Computed values

r²SCAN+D3(BJ) predicts that beryllium selenide (BeSe) [P-3m1] has an average volume per atom of 18 Å³ per atom.
r²SCAN predicts that Ga3Al2P4Sb [Imm2] (+1.5% isotropic strain within the (001) plane) has an average volume per atom of 22 Å³ per atom.
GGA-PBEsol predicts that ZrTa4Mo [Amm2] (-1.5% isotropic strain within the (010) plane) has an average volume per atom of 18 Å³ per atom.
r²SCAN+rVV10 predicts that C10H14FeN4O12 [P-1] (at 2 gigapascals) has an average volume per atom of 8 Å³ per atom. In experiments on C10H14FeN4O12 (P-1) at ambient pressure, the volume is 9.23 Å³/atom (292 K, diffraction).
MACE-MPA-0 (machine-learned potential) predicts that LiAlW2O8 [P-3m1] has an average volume per atom of 14 Å³ per atom.
r²SCAN predicts that W2CoIr [Pmma] (-0.75% biaxial strain in the (010) plane) has an average volume per atom of 14 Å³ per atom.
PET-OMat-S (machine-learned potential) gives Sn5Ge10Pb [P3m1] an average volume per atom of 29 Å³ per atom.
PBEsol+D3(BJ) gives CO2 [P42/mnm] (at 0.5 GPa) an average volume per atom of 13 Å³ per atom. In the lab, CO2 (Pa-3) at ambient pressure shows a volume of 14.82 Å³/atom (150 K, diffraction).
r²SCAN predicts that ZnAc2O4 [I4/mmm] has an average volume per atom of 15 Å³ per atom.
HSE06 predicts that Ca2LaAgSe4 [Cmmm] has an average volume per atom of 27 Å³ per atom.
HSE06+D3(BJ) gives tetraphosphorus nonasulfide (P4S9) [P2_1/c] (-2% [100] uniaxial strain) an average volume per atom of 24 Å³ per atom. As measured, unstrained P4S9 (P21/c) has a volume of 25.03 Å³/atom (diffraction).
GGA-PBEsol predicts that ZnPbTi4N2 [P-6m2] (+0.8% isotropic strain within the (0001) plane) has an average volume per atom of 14 Å³ per atom.
HSE06 gives sodium bismuth titanate (NaBiTi2O6) [P4mm] an average volume per atom of 13 Å³ per atom.
r²SCAN predicts that Cr2NiGe [P4/mmm] has an average volume per atom of 12 Å³ per atom.
SevenNet-0 (machine-learned potential) predicts that CsZnH3 [Pm-3m] has an average volume per atom of 14 Å³ per atom.
r²SCAN predicts that MgAg2SnTe4 [Fmm2] has an average volume per atom of 34 Å³ per atom.
r²SCAN predicts that Nb8Mo6FeNi [Fmmm] (at 3 gigapascals) has an average volume per atom of 16 Å³ per atom.
MACE-MPA-0 (machine-learned potential) predicts that Sr2HfNiO6 [P4/mmm] (P4/mmm order with 67% unlike pairs) has an average volume per atom of 13 Å³ per atom.
r²SCAN+D3(BJ) gives bismuth monotelluride (BiTe) [Fm-3m] an average volume per atom of 33 Å³ per atom. Experimentally, it has a volume of 33.85 Å³/atom (diffraction).
MACE-MPA-0 (machine-learned potential) predicts that Sr2HfAsO6 [P2_1/c] has an average volume per atom of 13 Å³ per atom.
HSE06 predicts that ZrTi2WC4 [C2/m] has an average volume per atom of 11 Å³ per atom.
HSE06 gives RbYbSe2 [R-3m] (+0.5% isotropic strain within the (0001) plane) (remark: doubtful: two programs disagree under PBEsol) an average volume per atom of 30 Å³ per atom.
PET-OMat-S (machine-learned potential) predicts that SrCa3Mg4 [P4/mmm] has an average volume per atom of 33 Å³ per atom.
MACE-MPA-0 (machine-learned potential) gives Ga2Al2NP3 [P3m1] (+1.5% [0001] uniaxial strain) an average volume per atom of 18 Å³ per atom.
HSE06 gives La2Cu2AlGa5 [Amm2] (+2.4% [001] uniaxial strain) an average volume per atom of 19 Å³ per atom.
r²SCAN gives PbGe2SSe2 [Imm2] (at 4 gigapascals) an average volume per atom of 23 Å³ per atom.
PET-OMat-S (machine-learned potential) predicts that CoPd3 [Cmmm] has an average volume per atom of 14 Å³ per atom.
LDA predicts that W3Mo2 [Fmmm] (+0.75% [001] uniaxial strain) has an average volume per atom of 15 Å³ per atom.
LDA gives MnCoIn [I4mm] an average volume per atom of 14 Å³ per atom.
r²SCAN predicts that Al2CS [P-4m2] has an average volume per atom of 15 Å³ per atom.
GGA-PBEsol gives SrCu2TiS4 [I222] (at 3 gigapascals) an average volume per atom of 19 Å³ per atom.
r²SCAN predicts that CdZnSSe [R3m] has an average volume per atom of 24 Å³ per atom.